## lead mercury tin selenide Pb4HgSnSe6 (space group P-3m1)
SevenNet-l3i5 (machine-learned potential) results
ΔEf: -0.46 eV atom⁻¹

## CrReS6 (space group P4/m)
r²SCAN results
electronic DOS in a window of about ±0.2 eV centered on the Fermi energy: 0.424 states/eV per atom

## Ta-V-Co compound TaVCo6 (space group P-6m2), at 8 GPa
WC+SOC results
calculated Eg: 0.00 eV

## YGa3 (space group Pm-3m), on the lattice of YAl3
r²SCAN results
remark: doubtful
average vF: 6.958 10⁵ m/s

## Na-Sr-Bi compound Na5Sr2Bi3 (space group I4/mmm)
r²SCAN+rVV10 results
remark: doubtful: it includes the strain energy of another functional's geometry
ΔEf: -0.64 eV atom⁻¹

## lutetium gallium oxide LuGaO3 (space group P3m1), -2.4% biaxial strain in the (0001) plane
GGA-PBEsol results
remark: doubtful
average volume per atom: 11.9 Å^3/atom

## MgCd2PAs (space group P3m1), +2.4% uniaxial strain along [11-20]
GGA-PBEsol results
mean transverse normal strain: -0.781 %

## 2H-WSe2 (space group P63/mmc)
GGA-PBE results
calculated Eg: 0.86 eV
measured: band gap 1.2 eV (n-type)

## anatase HfO2, -3% biaxial strain in the (001) plane
GGA-PBE results
average volume per atom: 13.8 Å^3/atom
measured: unstrained HfO2 (P21/c): volume 11.53 Å³/atom (diffraction)

## Li2BC2 (space group I4/mmm), on the lattice of Ga2BC2
GGA-PBEsol results
avg. NN distance rNN: 1.655 Å
average Li-site bond length (5 nearest neighbors): 2.259 Å

## strontium indium manganese oxide Sr3InMnO6 (space group C2/c)
r²SCAN results
maximum spin magnetic moment on a single atom: 3.700 μ_B

## CoNiSi4 (space group R-3m), -2% biaxial strain in the (10-10) plane
GGA-PBEsol results
electronic DOS in a window of about ±0.4 eV centered on the Fermi energy: 0.197 states/eV per atom
E_strain: 10.83 meV per atom
mean in-plane stress (negative in compression): -6.999 GPa

## HgIn2Se4 (space group I-4)
PET-MAD-S 1.6+D3(BJ) (machine-learned potential) results
average volume per atom: 28.6 Å^3/atom
measured: volume 28.00 Å³/atom (diffraction)

## ordered Hf0.5Zr0.5GeO4 (space group P2), +3.38% shear strain between [010] and [001]
GGA-PBEsol results
electron band mass: 0.47 m_0

## titanium molybdenum nitride TiMoN2 (space group Pmm2)
MACE-MPA-0 (machine-learned potential) results
ΔEf: -0.94 eV atom⁻¹

## calcium aluminum titanium oxide CaAl2TiO6 (space group P4/mmm)
MACE-MPA-0 (machine-learned potential) results
bulk modulus B: 187 GPa

## EuSnO2S (space group P4/mmm)
MACE-MPA-0 (machine-learned potential) results
lowest q = 0 optical phonon frequency ν_opt (minus sign if imaginary): -161.4 cm⁻¹

## hafnium thallium aluminum phosphide HfTlAlP2 (space group P-4m2)
GGA-PBEsol results
lowest q = 0 optical phonon frequency ν_opt (minus sign if imaginary): 43.18 cm⁻¹

## lead bismuth titanium oxide PbBi2TiO6 (space group R3)
MACE-MPA-0+D3(BJ) (machine-learned potential) results
C44: 21.02 GPa
ν_VRH: 0.413
polycrystalline longitudinal sound velocity: 3.405 km s⁻¹
polycrystalline shear wave velocity: 1.313 km s⁻¹
elastic Debye temperature θD: 179.3 K

## AgHgAsTe3 (space group Cc)
GGA-PBEsol results
average volume per atom: 27.8 Å^3/atom

## Li3SbO4 (space group Pmn21)
PET-OMAD-S (machine-learned potential) results
Voigt–Reuss–Hill shear modulus: 30.79 GPa
polycrystalline Young's modulus (Hill): 78.81 GPa
ν_VRH: 0.280
polycrystalline longitudinal sound velocity: 5.176 km s⁻¹
polycrystalline shear wave velocity: 2.863 km s⁻¹
elastic Debye temperature θD: 421.8 K

## barium indium silicide BaIn4Si3 (space group P4/mmm)
PET-MAD-S 1.6 (machine-learned potential) results
remark: doubtful: it relaxed to a cell whose proportions differ from the given one's by over 8%
lowest q = 0 optical phonon frequency ν_opt (minus sign if imaginary): -46.67 cm⁻¹

## Cs3LuH3Br3 (space group R3m), at 1 GPa
GGA-PBEsol results
theoretical density: 4.639 g cm⁻³
avg. NN distance rNN: 2.566 Å
mean radius of the first coordination shell around the hydrogen site: 2.044 Å

## L11 NiCu (space group R-3m)
GGA-PBEsol results
electronic DOS in a window of about ±0.2 eV centered on the Fermi energy: 0.854 states/eV per atom
average vF: 3.478 10⁵ m/s

## InGaSSe (space group R3m), +3% uniaxial strain along [11-20], other dimensions held
PBE+D3(BJ) results
calculated direct band gap: 0.506 eV

## tin platinum selenide SnPtSe4 (space group C2/m), +2.4% biaxial strain in the (100) plane, other dimensions held
PBE+D3(BJ) results
electronic DOS in a window of about ±0.2 eV centered on the Fermi energy: 0.131 states/eV per atom
E_strain: 13.32 meV per atom
mean in-plane stress (negative in compression): 3.691 GPa

## Mg2TlInI8 (space group Cmmm)
GGA-PBE results
remark: doubtful: it includes the strain energy of another functional's geometry
ΔEf: -0.82 eV atom⁻¹

## hafnium tantalum nitride HfTaN2 (space group P-6m2)
GGA-PBEsol results
a: 3.017 Å
c lattice constant: 5.508 Å
theoretical density: 14.82 g cm⁻³
avg. NN distance rNN: 2.207 Å
shortest center-to-vertex distance in the N coordination polyhedron: 2.193 Å
distance from nitrogen to the furthest atom in its first coordination sphere: 2.248 Å

## HfSi2N4 (space group Cc)
GGA-PBE results
average volume per atom: 10.8 Å^3/atom

## ordered Ba0.5Ca0.5SnO3 (space group P4/mmm)
GGA-PBEsol results
ΔEf: -2.23 eV atom⁻¹

## hafnium niobium nitride HfNbN2 (space group C2/m)
GGA-PBEsol results
electronic DOS in a window of about ±0.4 eV centered on the Fermi energy: 0.333 states/eV per atom
energy relative to the ordered C2/m structure: 19.42 meV per atom

## cadmium lead arsenide CdPbAs2 (space group Aem2)
DFT-LDA results
average volume per atom: 28.3 Å^3/atom